Simulation summary

At the DFT (r2SCAN) level, AgNiPd2O6 in C2/m shows a largest atom-resolved magnetic moment of 0.85 Bohr magnetons, a volume magnetization μ_0M of 0.00 T and an E(lowest non-FM order) − E(FM) of -2 meV per magnetic atom.
According to DFT (r2SCAN), the (210) face of CrHfSi in Pnma (remark: on (210), N next to Cr and Hf, H to Cr) has a kinetic barrier to dissociation of surface-bound NH3 with the r2SCAN meta-GGA of 1.08 eV and a transition-state energy E_TS for dissociative adsorption of NH3 (r²SCAN) of -0.231 eV.
At the r2SCAN+rVV10 level, Nb2S3 in P2_1/m shows a mass per unit volume of 5.23 g/cc, a formation energy ΔE_cp relative to the most competing phases of 76 meV per atom, a cohesive energy per atom of 5.84 eV per atom and an electronic density of states at the Fermi level N(E_F) of 0.48 per eV per atom. In experiments on Nb2S3 (phase not stated), the density is 5.9 g/cm³ (pycnometry).
At the r2SCAN+rVV10 level, B2O6Pb3 in C2/m shows a volume per atom of 14.8 Å^3/atom.
According to DFT (r2SCAN), the (10-10) face of Ge3Hf3V2 in P6_3/mcm (remark: on (10−10), next to V) has a kinetic barrier to dissociation of surface-bound NH3 with the r2SCAN meta-GGA of 0.70 eV and a transition-state energy E_TS for dissociative adsorption of NH3 (r²SCAN) of -0.242 eV.
According to DFT (r2SCAN), Dy3Hg5In in P6_3/mcm (remark: 4f moments left out) has a total magnetic moment per atom of 0.00 μB/atom.
At the hybrid DFT (HSE06) level, Cu2MoO5 in C2/m shows a theoretical minimum direct band gap of 3.16 eV.
At the the study of adsorption in HSE06 (starting from r2SCAN's structures) level, the (211) face of GePd3 in I4/mcm shows an E_ad of S using HSE06 of -1.253 eV.
At the r2SCAN, without spin-orbit coupling, over all directions level, InS3Sc in I4_1/amd shows an average electron effective mass of 0.67 m_e.
At the an estimate of Ce³⁺'s light (PBEsol ΔSCF and a learned potential's force constants, scaled to measurement) level, GaLiN2Sr in C2/m shows an estimated Ce³⁺ 5d–4f photoluminescence (PL) energy of 2.29 eV.
According to DFT (r2SCAN), the (210) face of Pd3Se4 in Fd-3m has an E_surf of 0.62 J m-2.
At the DFT (r2SCAN) level, NiSiTa in Pnma shows a theoretical E_g of 0.00 eV.
According to DFT (r2SCAN), BaO3Zr in R-3 has a theoretical E_g of 4.95 eV. When BaO3Zr (cubic perovskite, Pm-3m) is measured, the band gap is 5.3 eV.
At the DFT (r2SCAN) level, Ir17La27Ru in P1 shows a mass per unit volume of 9.86 g/cc, a formation energy ΔE_cp relative to the most competing phases of 14 meV per atom, a cohesive energy per atom of 5.89 eV per atom and an electronic density of states at the Fermi level N(E_F) of 0.68 per eV per atom.
According to the study of a defect (r2SCAN+rVV10, against HSE06's band edges), Bi(Se) in MgSe2Zn in Pmn2_1 has a mid-gap defect formation energy in the most favourable chemical-potential limit of 1.82 eV and a formation energy of the defect on its preferred site (Fermi level at midgap, most favourable chemical potentials) of 1.82 eV.
At the band alignment in G0W0 (on r2SCAN's bands) level, the (102) surface of Hg2O(NO3) in P21/c shows an IP (G0W0) of 7.70 eV and an EA (G0W0, most stable surface) of 4.70 eV.
According to DFT (r2SCAN), LiO8W2Y in P2/c has a theoretical E_g of 4.05 eV.
At the r2SCAN+rVV10 level, La2InSi2 in P4/mbm shows a bulk modulus B_0 of 65 GPa.
At the r2SCAN+rVV10 level, the (101) face of GeHf2 in I4/mcm shows an E_surf of 2.37 J m-2.
At the r2SCAN+U+rVV10 level, Au2MgO4 in I4_1/amd shows a bulk modulus B_0 of 89 GPa.
According to DFT (r2SCAN), the (11-2) surface of LiGeTaO5 in C2/c has an IP of 7.77 eV.
At the r2SCAN+U level, Ca3O32P8PdV4 in C2/m shows a shear modulus of 59 GPa and an elastic modulus of 143 GPa.
According to r2SCAN+U, Fe23O25 in P-1 has a bulk modulus B_0 of 170 GPa. As measured, Fe0.92O (alloy, NaCl structure (B1), Fm-3m) has a bulk modulus of 147 GPa (298 K, isothermal, hydrostatic in neon, pressure derivative fixed at 4, x-ray diffraction compression).
According to DFT (r2SCAN), Ga5LuPt in P4/mmm has a total magnetic moment per atom of 0.00 μB/atom.
At the r2SCAN+rVV10 level, LiTaWO6 in P-421m shows a bulk modulus B_0 of 128 GPa.
At the DFT (r2SCAN) level, the (100) face of K3NdO8P2 in P2_1/m (remark: 4f levels left out) shows an IP of 4.41 eV.
At the the study of adsorption in HSE06 (starting from r2SCAN's structures) level, the (102) face of chalcopyrite-ordered AsGa2Sb shows an E_ad of O using HSE06 of 0.93 eV, an E_ad of S using HSE06 of -0.06 eV and a ΔΔE_ads(O − S) from HSE06 hybrid DFT of 0.99 eV.
According to DFT (r2SCAN), the (102) surface of YCuAs2 in P4/nmm has a work function of 3.96 eV.
According to r2SCAN+rVV10, Th2CBr3 in C2/m has a volume per atom of 28.4 Å^3/atom.
According to G0W0 from r2SCAN (with r2SCAN's spin-orbit coupling added), AsSbSe3 in P2_1/c has a theoretical G0W0+SOC direct band gap of 1.97 eV and a theoretical ΔE_g (direct minus fundamental, SOC-corrected G0W0) of 0.05 eV.
At the DFT (r2SCAN) level, Mo3Ta5 in Im-3m shows a bulk modulus B_0 of 228 GPa.
At the DFT (LDA) level, Ag32NbY31 in Im-3m shows an E_form of -0.33 eV per atom.